| Formula | Symmetry | Case | measured | Theory | Remark | Cell volume per atom [A^3/atom] |
|---|---|---|---|---|---|---|
| magnesium zinc sulfide (MgZn4S5) | R3m | (0001)-plane biaxial strain: +1% | - | LDA | - | 19.5 |
| intermetallic SrPb3 | Pm-3m | (001)-plane biaxial strain: -2% | unstrained SrPb3 (P4/mmm): volume 30.84 Å³/atom (diffraction) | SevenNet-0 (machine-learned potential) | - | 31.6 |
| Ge2SiN4 | P21/m | -1% [100] uniaxial strain | - | PBEsol | - | 11.8 |
| CsGaS2-mC16 | - | (001)-plane biaxial strain: +1.2% | unstrained CsGaS2 (C2/c): volume 30.83 Å³/atom (diffraction) | PET-OMAD-S (machine-learned potential) | - | 30.7 |
| rock-salt NaBr | Fm-3m | -1.2% biaxial strain in the (001) plane | unstrained NaBr (Fm-3m): volume 26.65 Å³/atom (305 K, diffraction) | CHGNet 0.3.0 (machine-learned potential) | - | 27.4 |
| copper zinc tin selenide (Cu2ZnSnSe4) | Fmm2 | - | Cu2ZnSnSe4 (I-42m): volume 22.93 Å³/atom (diffraction) | PBE | - | 24.0 |
| titanium tungsten carbide (TiWC) | P3m1 | (10-10)-plane biaxial strain: +1% | - | SevenNet-0 (machine-learned potential) | - | 13.1 |
| ScGaAl2P4 | P4/mmm | - | - | r2SCAN | - | 17.0 |
| Cd2ZnS2Se | Imm2 | +2% uniaxial strain along [100] | - | PET-OMat-S (machine-learned potential) | - | 25.4 |
| NaLiH2 | P4/mmm | +1% biaxial strain in the (001) plane | - | PBEsol | - | 11.3 |
| TiTaAl2 | C2/m | +0.75% uniaxial strain along [010] | - | MACE-MPA-0 (machine-learned potential) | - | 16.3 |
| Si2GeSn | R3m | -3% biaxial strain in the (10-10) plane | - | PET-MAD-S 1.6 (machine-learned potential) | - | 23.2 |
| SnGe3Te4 | C2/m | - | - | PBEsol | - | 26.9 |
| Si6Ge3CSn2 | P1 | - | - | PBEsol | - | 20.5 |
| gallium niobium oxide (GaNbO4) | P-4m2 | - | GaNbO4 (C2): volume 12.59 Å³/atom (diffraction) | LDA | - | 9.9 |
| orthorhombic BaI2 | Pnma | - | volume 42.18 Å³/atom (diffraction) | PET-OMAD-S (machine-learned potential) | - | 40.5 |
| simple cubic Bi | Pm-3m | - | Bi (R-3m): volume 35.38 Å³/atom (diffraction) | PBEsol | - | 33.5 |
| HfZr2SiO8 | I-4 | - | - | PET-OMAD-S (machine-learned potential) | - | 10.5 |
| Fe4O3S3 | R32 | - | - | PBE | not the ground state; doubtful: the run may have ended in a false, metastable or unconverged electronic or spin state | 12.3 |
| orthorhombic ZnSb | Pbca | - | volume 24.41 Å³/atom (diffraction) | LDA | - | 23.1 |
| Ruddlesden–Popper Sr3Ti2O7 | I4/mmm | -0.8% [110] uniaxial strain | unstrained Sr3Ti2O7 (I4/mmm): volume 12.92 Å³/atom (diffraction) | PET-OMat-S (machine-learned potential) | - | 13.2 |
| antifluorite Sr2Si | - | - | Sr2Si (Pnma): volume 33.35 Å³/atom (diffraction) | PBEsol | - | 36.1 |
| Na2Ti3CrO9 | C2/m | - | - | PBE+U | - | 12.6 |
| SnSi2O6 | C2 | - | - | rev-vdW-DF2 | - | 13.8 |
| indium gallium nitride (In2Ga3N5) | R3m | (0001)-plane biaxial strain: -2.4% | - | PBEsol | - | 12.5 |
| InAlPAs | P3m1 | - | - | PBEsol | - | 24.1 |
| MoWO6 | P4mm | +1.5% biaxial strain in the (001) plane | - | PBEsol | - | 14.2 |
| intermetallic CaCdPt5Zn5 | P3m1 | - | - | PBEsol | - | 17.2 |
| face-centered cubic Tl | - | - | Tl (P63/mmc): volume 28.04 Å³/atom (5 K, diffraction) | PBE+D3(BJ) | - | 29.3 |
| rhombohedral Sb | R-3m | at 4.5 GPa | Sb (R-3m) at ambient pressure: volume 30.14 Å³/atom (diffraction) | PBEsol | - | 27.5 |
| Hg2ClI | I4mm | +3% [110] uniaxial strain | - | r2SCAN+D3(BJ) | - | 32.9 |
| copper thallium selenide (Cu2TlSe2) | I4/mmm | - | - | SevenNet-0 (machine-learned potential) | - | 21.4 |